Simulation summary

SevenNet-0 (machine-learned potential) run on SrNb2O6 (space group P-31m, trigonal), -2.4% (0001) biaxial strain finished: cell volume per atom = 14.7 Å3/atom; vs experiment: unstrained SrNb2O6 (P21/c): volume 13.18 Å³/atom (diffraction)
HISS run on Ag8CuBi3 (space group P3m1, trigonal) finished: cell volume per atom = 21.2 Å3/atom